With r2SCAN, we obtain for RhCu$_{4}$Al$_{5}$ [C2/m] ((010) biaxial strain, ε = +1.5%) a cell length a of 12.26 Å, a unit cell dimension b of 3.994 Å, a lattice constant c of 6.895 Å, a density of 5.754 g cm⁻³, an average nearest-neighbour interatomic distance of 2.483 Å and a min. Cu–1NN distance of 2.433 Å.
With r2SCAN, we obtain for CoNiAl$_{3}$ [Imm2] ((100) biaxial strain, ε = -1%) a cell length a of 2.783 Å, a unit cell dimension b of 3.614 Å, a lattice constant c of 12.64 Å, a density of 5.185 g cm⁻³, an average nearest-neighbour interatomic distance of 2.381 Å and a min. Co–1NN distance of 2.371 Å.
With r2SCAN, we obtain for WC-type ruthenium monoboride (-1.6% uniaxial strain parallel to [11$\bar{2}$0]) a cell length a of 2.858 Å, a lattice constant c of 2.854 Å, a density of 9.299 g cm⁻³, an average nearest-neighbour interatomic distance of 2.172 Å, a min. B–1NN distance of 2.172 Å and a d$_{max}$ from B to its first coordination shell of 2.182 Å. Experimentally, unstrained RuB (WC type, P-6m2) has a = 2.852, c = 2.855 Å.
With r²SCAN+rVV10, we obtain for lead metastannate [C2/m] ((001) biaxial strain, ε = -1.5%) a cell length a of 14.02 Å, a unit cell dimension b of 3.201 Å, a lattice constant c of 7.647 Å, a density of 8.321 g cm⁻³, an average nearest-neighbour interatomic distance of 2.097 Å and a min. Sn–1NN distance of 2.038 Å. Measurements on unstrained PbSnO3 (phase not stated) find a density of 8.1 g/cm³.
With r²SCAN+D3(BJ), we obtain for ordered Hf$_{0.25}$Zr$_{0.75}$Se$_{1.5}$Te$_{0.5}$ [P3m1] (at 1.5 gigapascals) a cell length a of 3.789 Å, a lattice constant c of 24.71 Å, a density of 6.385 g cm⁻³, an average nearest-neighbour interatomic distance of 2.705 Å, a min. Zr–1NN distance of 2.656 Å and a d$_{max}$ from Zr to its first coordination shell of 2.891 Å.
Calculations on Sr$_{2}$HfS$_{4}$ [Pbam] with r2SCAN yield a cell length a of 7.340 Å, a unit cell dimension b of 11.94 Å, a lattice constant c of 3.987 Å, a density of 4.581 g cm⁻³ and an average nearest-neighbour interatomic distance of 2.656 Å.
Calculations on C$_{22}$H$_{19}$NOSe [P1] (at 1 gigapascals) with r²SCAN+D3(BJ) yield a cell length a of 6.752 Å, a unit cell dimension b of 7.616 Å, a lattice constant c of 8.924 Å, a density of 1.591 g cm⁻³, an average nearest-neighbour interatomic distance of 1.138 Å and a min. O–1NN distance of 1.225 Å. In the lab, C22H19NOSe (P1) shows a = 6.916, b = 7.839, c = 9.235 Å (single crystal, 100 K, single-crystal X-ray diffraction, on the paper's own axes).
With r2SCAN, we obtain for VRu$_{2}$TiN$_{4}$ [P3m1] a cell length a of 2.857 Å, a lattice constant c of 10.95 Å, a density of 7.660 g cm⁻³ and an average nearest-neighbour interatomic distance of 2.040 Å.
Calculations on YSc$_{4}$GaN$_{6}$ [P2/m] (+4.5% uniaxial strain parallel to [100]) with r2SCAN yield a cell length a of 5.814 Å, a unit cell dimension b of 3.176 Å, a lattice constant c of 7.853 Å, a density of 4.841 g cm⁻³, an average nearest-neighbour interatomic distance of 2.222 Å and a min. N–1NN distance of 2.182 Å.
Calculations on BaTlO$_{6}$I [P312] with HSE06 yield a cell length a of 5.550 Å, a lattice constant c of 5.603 Å, a density of 6.273 g cm⁻³ and an average nearest-neighbour interatomic distance of 2.010 Å.
Calculations on C$_{24}$H$_{28}$N$_{2}$O$_{4}$ [C2/c] with r²SCAN+D3(BJ) yield a cell length a of 25.23 Å, a unit cell dimension b of 5.551 Å, a lattice constant c of 18.13 Å, a density of 1.303 g cm⁻³, an average nearest-neighbour interatomic distance of 1.146 Å and an interaxial angle β in the conventional cell of 124.9 °. In experiments on it, a = 25.558, b = 5.754, c = 18.256 Å (single crystal, 173 K, single-crystal X-ray diffraction, on the paper's own axes).
Calculations on C6H2Ga2Cl2O4 [P-1] (-0.8% uniaxial strain along [100]) with HSE06+D3 yield a cell length a of 4.718 Å, a unit cell dimension b of 6.126 Å, a lattice constant c of 7.725 Å, a density of 2.737 g cm⁻³, an average nearest-neighbour interatomic distance of 1.437 Å and a min. Cl–1NN distance of 2.122 Å.
Calculations on TiVO$_{4}$ [I$\bar{4}$m2] with r2SCAN yield a cell length a of 3.753 Å, a lattice constant c of 9.447 Å, a density of 4.063 g cm⁻³ and an average nearest-neighbour interatomic distance of 1.917 Å.
With r²SCAN+D3(BJ), we obtain for C$_{2}$H$_{6}$Br$_{5}$SeTa [Cmc2$_{1}$] ((100) biaxial strain, ε = +1.6%) a cell length a of 8.410 Å, a unit cell dimension b of 12.47 Å, a lattice constant c of 11.63 Å, a density of 3.752 g cm⁻³, an average nearest-neighbour interatomic distance of 1.699 Å and a min. H–1NN distance of 1.085 Å.
With r²SCAN+D3(BJ), we obtain for Nb2Se [P4/nmm] (+2% biaxial strain in the (001) plane) a cell length a of 3.450 Å, a lattice constant c of 9.711 Å, a density of 7.609 g cm⁻³, an average nearest-neighbour interatomic distance of 2.717 Å, a min. Nb–1NN distance of 2.685 Å and a d$_{max}$ from Nb to its first coordination shell of 3.450 Å.
Calculations on ordered ZnS$_{0.75}$Te$_{0.25}$ [R3m] with HSE06 yield a cell length a of 3.962 Å, a lattice constant c of 38.90 Å, a density of 4.571 g cm⁻³, an average nearest-neighbour interatomic distance of 2.377 Å, a min. S–1NN distance of 2.328 Å and a d$_{max}$ from S to its first coordination shell of 2.398 Å.
Calculations on LaNiO$_{2}$ [P4/mmm] (+2.4% uniaxial strain parallel to [001]) with r2SCAN yield a cell length a of 3.928 Å, a lattice constant c of 3.456 Å, a density of 7.149 g cm⁻³, an average nearest-neighbour interatomic distance of 2.127 Å, a min. O–1NN distance of 1.964 Å and a d$_{max}$ from O to its first coordination shell of 1.964 Å. Experiment gives unstrained LaNiO2 (infinite-layer tetragonal, P4/mmm) a = 3.958, c = 3.363 Å (300 K, powder XRD).
Calculations on InPd$_{4}$BiSb$_{2}$ [Cm] (ordered, space group Imm2) with r2SCAN yield a cell length a of 8.130 Å, a unit cell dimension b of 11.48 Å, a lattice constant c of 4.143 Å, a density of 9.867 g cm⁻³ and an average nearest-neighbour interatomic distance of 2.729 Å.
Calculations on C2N2Se3 [Pnma] (at 3 GPa) with r²SCAN+D3(BJ) yield a cell length a of 9.525 Å, a unit cell dimension b of 12.80 Å, a lattice constant c of 4.185 Å, a density of 3.761 g cm⁻³, an average nearest-neighbour interatomic distance of 1.520 Å and a min. Se–1NN distance of 1.824 Å. In the lab, C2N2Se3 (Pnma) shows a = 10.14, b = 13.451, c = 4.514 Å (diffraction, on the paper's own axes).
Calculations on SnSSe [P63mc] (+3% biaxial strain in the (0001) plane) with r²SCAN+D3(BJ) yield a cell length a of 3.854 Å, a lattice constant c of 11.94 Å, a density of 4.968 g cm⁻³, an average nearest-neighbour interatomic distance of 2.660 Å, a min. S–1NN distance of 2.634 Å and a d$_{max}$ from S to its first coordination shell of 2.634 Å.
Calculations on ZnGaF$_{5}$ [Immm] (-1.5% uniaxial strain parallel to [100]) with HSE06 yield a cell length a of 3.656 Å, a unit cell dimension b of 6.364 Å, a lattice constant c of 7.590 Å, a density of 4.327 g cm⁻³, an average nearest-neighbour interatomic distance of 1.879 Å and a min. F–1NN distance of 1.828 Å.
With HSE06, we obtain for α-PbO2-type germania ((010) biaxial strain, ε = -3%) a cell length a of 4.178 Å, a unit cell dimension b of 5.456 Å, a lattice constant c of 4.618 Å, a density of 6.602 g cm⁻³, an average nearest-neighbour interatomic distance of 1.829 Å and a min. Ge–1NN distance of 1.829 Å. When unstrained GeO2 (tetragonal, P42/mnm) is measured, the density is 6.3 g/cm³.
With r2SCAN, we obtain for simple hexagonal tin a cell length a of 3.227 Å, a lattice constant c of 3.045 Å, a density of 7.177 g cm⁻³ and an average nearest-neighbour interatomic distance of 3.045 Å. Experiment gives Sn (A5, I41/amd) a density of 7.3 g/cm³ (298 K).
With r2SCAN, we obtain for IrGa$_{2}$O$_{6}$ [Pnnm] (+2% uniaxial strain parallel to [100]) a cell length a of 4.591 Å, a unit cell dimension b of 5.152 Å, a lattice constant c of 8.309 Å, a density of 7.228 g cm⁻³, an average nearest-neighbour interatomic distance of 1.933 Å and a min. Ir–1NN distance of 1.926 Å.
Calculations on silver(I) arsenate [C2/c] with r2SCAN yield a cell length a of 10.13 Å, a unit cell dimension b of 4.988 Å, a lattice constant c of 10.31 Å, a density of 6.527 g cm⁻³, an average nearest-neighbour interatomic distance of 1.905 Å and an interaxial angle β in the conventional cell of 115.4 °. Experimentally, Ag3AsO4 (P-43n) has a density of 6.657 g/cm³ (298 K).
With r2SCAN, we obtain for Nb$_{2}$MoCu [P4/mmm] a cell length a of 3.257 Å, a lattice constant c of 5.986 Å, a density of 9.027 g cm⁻³ and an average nearest-neighbour interatomic distance of 2.743 Å.
With r2SCAN, we obtain for BaMgAgGa [R3m] a cell length a of 4.731 Å, a lattice constant c of 17.58 Å, a density of 4.959 g cm⁻³, an average nearest-neighbour interatomic distance of 2.905 Å, a min. Ag–1NN distance of 2.759 Å and a d$_{max}$ from Ag to its first coordination shell of 2.892 Å.
With PBEsol, we obtain for Sr3PbCu2O6 [P1] (C2 order) a cell length a of 5.253 Å, a unit cell dimension b of 5.254 Å, a lattice constant c of 6.798 Å, a density of 6.695 g cm⁻³ and an average nearest-neighbour interatomic distance of 2.119 Å.
Calculations on FeNi$_{4}$Zn$_{3}$ [P4/mmm] ((001) biaxial strain, ε = +1%) with PBEsol yield a cell length a of 2.627 Å, a lattice constant c of 13.18 Å, a density of 8.887 g cm⁻³, an average nearest-neighbour interatomic distance of 2.474 Å, a min. Ni–1NN distance of 2.451 Å and a d$_{max}$ from Ni to its first coordination shell of 2.627 Å.
Calculations on Ga$_{2}$AlN$_{2}$P [Imm2] ((010) biaxial strain, ε = +0.5%) with r2SCAN yield a cell length a of 3.413 Å, a unit cell dimension b of 10.11 Å, a lattice constant c of 4.817 Å, a density of 4.505 g cm⁻³, an average nearest-neighbour interatomic distance of 1.992 Å and a min. Ga–1NN distance of 1.974 Å.
With r²SCAN+D3(BJ), we obtain for C7H12Cl6N6O6 [C2] (at 1 GPa) a cell length a of 16.77 Å, a unit cell dimension b of 8.450 Å, a lattice constant c of 5.845 Å, a density of 1.977 g cm⁻³, an average nearest-neighbour interatomic distance of 1.236 Å and a min. C–1NN distance of 1.237 Å. In experiments on C7H12Cl6N6O6 (C2), a = 17.865, b = 8.465, c = 6.117 Å (single crystal, 295 K, single-crystal X-ray diffraction, on the paper's own axes).
Calculations on PtNi$_{2}$In$_{4}$ [R$\bar{3}$m] (+3% uniaxial strain parallel to [0001]) with r2SCAN yield a cell length a of 4.101 Å, a lattice constant c of 27.86 Å, a density of 9.477 g cm⁻³, an average nearest-neighbour interatomic distance of 2.635 Å, a min. Pt–1NN distance of 2.648 Å and a d$_{max}$ from Pt to its first coordination shell of 2.760 Å.